Calculated properties

When ZrNiAl-type LaPdSn(10-10) (6.6 Å thick) is calculated with r2SCAN+SOC, the work function is 2.7 eV.
We ran r2SCAN on a neutral Y-on-Pd antisite defect (site 2 of 5) in tetragonal Y3VPd12 (space group P4/mmm, tetragonal) (32-atom supercell, elemental reference states) and found that its defect formation energy is -0.5 eV.
We ran OFR2 on monoclinic CaCu4Al8 (space group C2/m, monoclinic) and found that its density of states within about 0.4 eV of the Fermi level is 0.237 states/eV per atom.
We ran HSE06 on a two-dimensional crystal of orthorhombic tin selenide (space group Pnma, orthorhombic) (1 monolayer) and found that its electron affinity is 3.1 eV. Measurements on SnSe (orthorhombic (GeS-type, Pnma)) find an electron affinity of 4.03 eV ((100) face, photoemission plus optical absorption).
We ran r2SCAN on monoclinic Fr2Zn2Te3 (space group C2/m, monoclinic) and found that its mean electron mass is 0.36 m_e.
We ran r2SCAN on a substitutional Pt atom in fcc iron (space group Fm-3m, cubic) (on 1 of 27 sublattice sites) and found that its density of states within about 0.4 eV of the Fermi level is 0.865 states/eV per atom, its spin polarisation near the Fermi level is -67.71 %, its net spin moment of the cell is 74.74 μB and its largest spin moment on one atom is 2.969 μB.
We ran r2SCAN on Pb replacing Au in tetragonal Cs5AuO2Se (space group P4/mmm, tetragonal) (on 1 of 4 sublattice sites) and found that its lattice constant a is 5.926 Å, its lattice constant c is 9.675 Å, its mean distance from the doped site to its 2 nearest neighbours is 2.143 Å and its change in volume per atom is 0.632 %.
When orthorhombic Ga3AlBAs5 (space group Imm2, orthorhombic) is calculated with MACE-MPA-0+D3(BJ) (machine-learned potential), the shear modulus (Hill average) is 33.38 GPa, the Young's modulus (Hill average) is 87.47 GPa, the Poisson's ratio (Hill average) is 0.310, the Vickers hardness (empirical estimate) is 5.040 GPa, the longitudinal speed of sound in a polycrystal is 4.959 km/s and the transverse speed of sound in a polycrystal is 2.601 km/s.
We ran mBEEF on tetragonal Lu2MoO6(101) (space group I-42m, tetragonal) (15.4 Å thick) and found that its electron affinity is 3.5 eV.
When SrCa2Au3 (space group P4/mmm) is calculated with r2SCAN+SOC, the density of states within about 0.2 eV of the Fermi level is 0.612 states/eV per atom.
We ran HISS on tetragonal MoRh2Co (space group I4/mmm, tetragonal) and found that its theoretical band gap is 0.0 eV.
We ran r2SCAN on a sheet of NiTa2F12 (space group P-1) (1 layer) and found that its ionization energy is 8.6 eV.
We ran r2SCAN on S replacing As in hexagonal SrAuAs (space group P63/mmc, hexagonal) (on 1 of 8 sublattice sites) and found that its lattice constant a is 4.517 Å, its lattice constant c is 8.410 Å, its mean distance from the doped site to its 3 nearest neighbours is 2.778 Å and its change in volume per atom is -0.085 %.
We ran r2SCAN on Ca6Mg5Al (space group Immm) and found that its energy of formation is -0.1 eV/atom.
When a neutral Ga vacancy defect (site 6 of 7) in monoclinic Ga7P4As3 (space group Cm, monoclinic) (simulation box of 42 atoms) is calculated with LDA (remark: doubtful), the net spin moment of the cell is 0.901 μB.
We ran rMS-RPBEl on Al substituting for B in hR24-WB3 (space group R-3m) (1 in 24) and found that its density of states within about 0.4 eV of the Fermi level is 0.106 states/eV per atom.